Simulation summary

Within r2SCAN+D3, BaO8SeV2 (Pnma) is found to have a mean atomic volume of 13.9 Å^3/atom. When it is measured, the volume is 14.02 Å³/atom (296 K, diffraction).
Within r2SCAN+D3, alpha-Ti (P63/mmc) is found to have an a of 2.913 Å and a length of lattice vector c of 4.601 Å. As measured, it has a = 2.95, c = 4.68 Å (hcp (α), 293 K, X-ray diffraction).